First-principles data

hybrid DFT (HSE06) predicts that ordered Sn0.8Ge0.2Te [I4, no. 79] (+2.25% [100]/[001] shear strain) has a calculated energy band gap of 0.43 eV.

hybrid DFT (HSE06) gives YMgAl [P-62m, no. 189] a calculated energy band gap of 0.00 eV.

SCAN+rVV10 gives Ti2ZrAl5 [I4/mmm, no. 139] a calculated energy band gap of 0.00 eV.

M06-HF predicts that lithium phosphide [Pm-3n, no. 223] has a calculated energy band gap of 5.44 eV.

DFT-LDA predicts that MoSbBi [I4/mmm, no. 139] (+0.5% (001) biaxial strain) has a calculated energy band gap of 0.00 eV.

DFT (PBEsol) gives delafossite PdCoO2 [R-3m, no. 166] (+1.5% uniaxial strain parallel to [0001]) a calculated energy band gap of 0.00 eV. Experiment gives unstrained PdCoO2 (delafossite, R-3m) a band gap of 0 eV (metallic, no gap).

hybrid DFT (HSE06) predicts that NbNiCuAl [P63mc, no. 186] has a calculated energy band gap of 0.00 eV.

hybrid DFT (HSE06) predicts that ordered In0.5Al0.5Sb [Pmm2, no. 25] has a calculated energy band gap of 1.17 eV.

r²SCAN+D3(BJ)-ATM gives LaZrPO6 [P312, no. 149] a calculated energy band gap of 3.54 eV.

vdW-DF-cx predicts that ordered Mg0.5Zn0.5S [P3m1, no. 156] (+1% uniaxial strain parallel to [1-100]) has a calculated energy band gap of 2.48 eV.

r²SCAN+rVV10 predicts that epsilon-indium monoselenide (+1% uniaxial strain parallel to [11-20]) has a calculated energy band gap of 0.73 eV. Experimentally, unstrained InSe (P-6m2) has a band gap of 1.31 eV (4 K, near-band-edge photoluminescence peak).

RS-DDH+SOC predicts that SrPbHf2O6 [Imm2, no. 44] has a calculated energy band gap of 4.65 eV.

HISS gives tetragonal zircon BiVO4 [I41/amd] (+1.5% biaxial strain in the (001) plane) a calculated energy band gap of 4.54 eV.

revM06 gives Cs6B2AsP3 [P1, no. 1] a calculated energy band gap of 3.20 eV.

hybrid DFT (HSE06) gives ScBiSe3 [P21/m, no. 11] a calculated energy band gap of 1.53 eV.

DFT (r2SCAN) predicts that BiInSe2 [R-3m, no. 166] has a calculated energy band gap of 0.00 eV.

hybrid DFT (HSE06) predicts that Sr2LuSbO6 [C2/m, no. 12] has a calculated energy band gap of 5.48 eV.

DFT (PBEsol) predicts that ordered Mg0.5Zn0.5Se [P-4m2, no. 115] (2/2 superlattice) has a calculated energy band gap of 1.76 eV.

DD-RSH-CAM+SOC predicts that CaHgO2 [P63/mmc, no. 194] has a calculated energy band gap of 5.12 eV.

vdW-DF2 gives Ti2GeC [R3m, no. 160] a calculated energy band gap of 0.00 eV. As measured, Ti2GeC (P63/mmc) has a band gap of 0 eV (a metal, no gap).

DFT (PBEsol) predicts that BaGaAlSe4 [P4/nbm, no. 125] (+1.5% (001) biaxial strain) has a calculated energy band gap of 1.83 eV.

TASK gives InGaAl2O6 [R-3] (+1% uniaxial strain along [0001]) a calculated energy band gap of 5.04 eV.

DFT (PBEsol) predicts that Y3Zr [Pmm2, no. 25] has a calculated energy band gap of 0.00 eV.

GW (G0W0 from HSE06) predicts that yttrium arsenate [I41/a, no. 88] (in the ScAsO4 lattice) has a calculated energy band gap of 8.30 eV.